First-principles data

| formula | symmetry | case | experiment | theory | result |
|---|---|---|---|---|---|
| Ag2ZnAsS4 | I-42m, #121 | - | - | SG4 | formation energy -0.12 eV atom⁻¹ |
| ordered Ga0.75Al0.25P | R3m, #160 | -2.4% uniaxial strain along [0001], other dimensions held | - | GGA-PBEsol | E(ε) − E(0) 6.841 meV/atom; uniaxial stress (tension positive) -4.316 GPa |
| AlAsO4 | Cmmm | - | - | TPSSh | calculated min. direct gap 2.785 eV |
| wurtzite AlN | - | -1.6% biaxial strain in the (11-20) plane | unstrained AlN (P63mc): volume = 10.43 Å³/atom (diffraction) | r²SCAN | atomic volume 10.2 Å³ per atom |